Li₂ZnBr₂I₂ (P1) by r2SCAN → V/N 31 A^3/atom
SrIn₂SnO₆ (R-3) by HSE06 → V/N 16 A^3/atom
Fe4CoGa2 (R-3m) by LDA → mean density of states in a window of roughly ±0.2 eV centred on EF 0.829 states/eV per atom, spin polarisation in the vicinity of the Fermi level 18.78 %, maximum local spin moment 2.020 μ_B
Fe₅GaZn₂ (P4/mmm) by PBEsol → V/N 12 A^3/atom
FrRbK₂Cl₄ (P2/m) by rSCAN → enthalpy of formation -2.1 eV/atom
InGaAl₅As₇ (R3m) by PBEsol → V/N 24 A^3/atom
MgFeC₂O₆ (R-3) by BLYP → V/N 10 A^3/atom
NbCr5 (Cmmm) by SevenNet-l3i5 (machine-learned potential) → lowest zone-centre optic mode frequency (negative when imaginary) 101.0 1/cm
MgNiGa5 (P4/mmm) by PBEsol (remark: without LO-TO splitting) → top zone-centre optical mode 248 1/cm
brookite titanium dioxide by HSE06 → E_onset (α = 10 μm⁻¹) 4.407 eV, R at 589 nm 17.79 %, refractive index n (λ = 589 nm) 2.459, optical constant k at λ = 589 nm 0.000, refractive index n (λ = 193 nm) 1.867, optical constant k at λ = 193 nm 1.760 [experiment: refractive index 2.583 (brookite, single crystal, lower of two listed indices)]
Ti₂Ir₂Co₂CdGa (P-4m2) by r2SCAN (remark: doubtful: the run may have ended in a false, metastable or unconverged electronic or spin state) → bulk modulus 212 GPa
FeSi (Pm-3m), -1.5% uniaxial strain along [001], other dimensions held by MS2 → computed energy band gap 0.0 eV [experiment: FeSi (cubic): band gap 0.06 eV (approximate, at or below 100 K; gap disappears on warming)]
CBrN (I4mm), at 2 GPa by r2SCAN → computed energy band gap 4.9 eV
VCo₃ (I4/mmm), on the lattice of VPd3 by PBEsol+DMFT → largest long-lived d-shell local moment in the paramagnetic state 1.235 μ_B, largest instantaneous d-shell magnetic moment 2.220 μ_B, quasiparticle mass renormalization 3.692
Fe₃Co₃Ni₄ (P3m1) by PBEsol → magnetic moment 1.4 μB per atom [experiment: Fe3Co3Ni4 (alloy, Fm-3m): saturation moment per atom 1.459 μB (saturation magnetisation from 60-300 K extrapolated to 0 K)]
Y2Zn17 (R-3m) by r2SCAN → V/N 15 A^3/atom [experiment: volume 16.07 Å³/atom (diffraction)]
Hf₅RhRu₄ (P4/mmm), +2% biaxial strain in the (001) plane, other dimensions held by PET-OMat-S (machine-learned potential) → E_strain 18.46 meV per atom, mean in-plane stress σ∥ (positive = tensile) 8.312 GPa
C10H12N2Te4 (P-1) by rVV10 (remark: doubtful) → electron band mass 2.45 m0
Sr3LaSe4 (Cmmm) by HSE06 (remark: doubtful: it includes the strain energy of another functional's geometry) → enthalpy of formation -2.2 eV/atom
orthorhombic barium disilicide by B3LYP → V/N 31 A^3/atom [experiment: volume 29.03 Å³/atom (diffraction)]
carbon dioxide-III, at 2 GPa by rev-vdW-DF2 → electron band mass 0.77 m0
Bi₃RuMn₂O₉ (C2/m) by HSE06 → computed energy band gap 0.0 eV
Mo2GaC (R3m) by PET-OMAD-S (machine-learned potential) → elastic stiffness constant C44 130.5 GPa, polycrystalline Poisson's ratio ν (Hill average) 0.292, polycrystalline P-wave velocity 5.784 km s⁻¹, transverse elastic wave velocity in the polycrystal 3.133 km s⁻¹, elastic Debye temperature θD 443.7 K
ordered Sn₀.₅Ge₀.₅ (C2/m), -2.4% biaxial strain in the (010) plane by GFN1-xTB (tight binding) → E_strain 25.67 meV per atom, mean in-plane stress σ∥ (positive = tensile) -9.257 GPa